Computed values

Task: estimate the MACE-MPA-0 (machine-learned potential) result for ordered Sc0.75In0.25N (space group P4/mmm, No. 123) (uniaxial strain ∥ [001]: +1.5%).
Answer: volume 12.0 Å³ per atom

Q: What does PET-OMat-S (machine-learned potential) give for ZrSnO4 (space group I-4m2, No. 119) (+0.8% isotropic strain within the (001) plane)?
A: The volume is 14.6 Å³ per atom.

Q: What does r2SCAN give for ordered AlP0.5As0.5 (space group Pmc21, No. 26) (under an applied pressure of 2 GPa)?
A: The volume is 21.1 Å³ per atom.

Q: What does PET-MAD-S 1.6+D3(BJ) (machine-learned potential) give for Fr3LuF6 (space group I4/m, No. 87)?
A: The volume is 24.7 Å³ per atom.

Task: estimate the PET-MAD-S 1.6 (machine-learned potential) result for Li2Ga (space group Cmcm, No. 63) (uniaxial strain ∥ [010]: +2%).
Answer: volume 15.5 Å³ per atom
When unstrained Li2Ga (Cmcm) is measured, the volume is 15.83 Å³/atom (diffraction).

Task: estimate the r2SCAN result for ordered Ge0.3Si0.7 (space group R3m, No. 160) (-0.75% isotropic strain within the (0001) plane).
Answer: volume 20.6 Å³ per atom

Q: What does HSEsol give for BaSrBeAs2 (space group Cm, No. 8)?
A: The volume is 27.9 Å³ per atom.

Q: What does SevenNet-l3i5 (machine-learned potential) give for Pt2NiAl3 (space group R3m, No. 160) (+1% isotropic strain within the (11-20) plane)?
A: The volume is 17.0 Å³ per atom.

Task: estimate the LDA result for Sc4GeSe2S (space group P2/m).
Answer: volume 18.6 Å³ per atom

Q: What does r²SCAN+rVV10 give for MnAu2Ga (space group Fm-3m, No. 225) (uniaxial strain ∥ [110]: +2.4%)?
A: The volume is 16.2 Å³ per atom.

Task: estimate the MACE-MPA-0 (machine-learned potential) result for CrAuSe4 (space group P2/m, No. 10).
Answer: volume 23.6 Å³ per atom

Task: estimate the PBEsol result for Ir3Pb2Al (space group P4/mmm, No. 123).
Answer: volume 17.0 Å³ per atom